Computed values

hexagonal Pt$_4$GePb in No. 187 by PET-MAD-S 1.6 (machine-learned potential) -> average volume per atom 17 Å3/atom
monoclinic Nb$_2$TiVSe$_8$ (niobium titanium vanadium selenide) in No. 12, biaxially strained by +1.5% in the (001) plane by PBEsol -> average volume per atom 21 Å3/atom
chalcopyrite AgInSe$_2$ by PBE -> average volume per atom 29 Å3/atom; vs observed: volume = 27.00 Å³/atom (diffraction)
orthorhombic intermetallic Cu$_4$PdNiSn$_2$ in No. 25, biaxially strained by -1% in the (001) plane by r2SCAN -> average volume per atom 14 Å3/atom
rhombohedral Li$_2$HfMoO$_6$ (lithium hafnium molybdenum oxide) in No. 146, -1% [0001] uniaxial strain by PBEsol -> average volume per atom 10 Å3/atom
rhombohedral MgF$_2$ (magnesium fluoride) in No. 166 by PBE+D3(BJ) -> average volume per atom 11 Å3/atom; vs observed: MgF2 (P42/mnm): volume = 10.73 Å³/atom (diffraction)
Mo2Rh3 in P-3m1, at 15 GPa by CHGNet 0.3.0 (machine-learned potential) -> average volume per atom 14 Å3/atom
orthorhombic WMo$_3$S$_8$ (tungsten molybdenum sulfide) in No. 44, -2% [001] uniaxial strain by rev-vdW-DF2 -> average volume per atom 18 Å3/atom